Crystal, Symmetry, System, expt., Theory, Remark, Highest optical phonon frequency at Γ [1/cm]
MgZnO2, P-3m1, -2.4% uniaxial strain along [11-20], -, r2SCAN meta-GGA, without LO-TO splitting, 678
ordered Sn0.75Ge0.25, P-4m2, -1.6% equibiaxial strain in (001), -, DFT (PBE), without LO-TO splitting, 203
A-type Y2O3, P-3m1, -1% equibiaxial strain in (10-10), "unstrained Y2O3 (Ia-3): highest zone-centre phonon 592 cm⁻¹ (powder, Raman)", CHGNet 0.3.0 (machine-learned potential), without LO-TO splitting, 504
W2MoSi6, C222, -, -, PET-OMAD-S+D3(BJ) (machine-learned potential), without LO-TO splitting, 432
C, -, "isolated sheet, -0.5% in-plane uniaxial strain perpendicular to the shortest lattice vector", -, DFT-LDA, "doubtful: the k-mesh, or the interpolation on it, may be too coarse; without LO-TO splitting", 1623
WV3O8, Cmmm, -, -, CHGNet 0.3.0 (machine-learned potential), without LO-TO splitting, 694
ordered Al0.75In0.25, Pm-3m, "+1.5% (111) biaxial strain, out-of-plane dimension fixed", -, MACE-MPA-0 (machine-learned potential), without LO-TO splitting, 207
Cd2HfZrO6, Fm-3m, -, -, DFT (PBE), without LO-TO splitting, 870
InGa3Se3S, P3m1, -, -, r2SCAN+rVV10, without LO-TO splitting, 323
BiSbSTe2, -, isolated sheet, -, DFT (PBE), without LO-TO splitting, 214
ordered NiAl0.75In0.25, Im-3m, -, -, PET-OMat-S (machine-learned potential), without LO-TO splitting, 307
hexagonal InN, -, -0.75% equibiaxial strain in (10-10), "InN (F-43m): highest zone-centre phonon 457 cm⁻¹ (film, Raman scattering)", DFT (PBEsol), without LO-TO splitting, 566
BiSbSe3, -, sheet, -, MACE-MPA-0 (machine-learned potential), without LO-TO splitting, 215
FeS, P4/nmm, -0.8% biaxial strain in the (001) plane, -, PBE+D3(BJ), without LO-TO splitting, 424
w-BN, P6_3mc, "-3% (10-10) biaxial strain, out-of-plane dimension fixed", "unstrained BN (hexagonal, AA' stacking, P63/mmc): highest zone-centre phonon 1367 cm⁻¹ (infrared spectroscopy)", non-SCC DFTB (tight binding), without LO-TO splitting, 1048
Sr2ZrRuO6, C2/m, -, -, SevenNet-0 (machine-learned potential), without LO-TO splitting, 743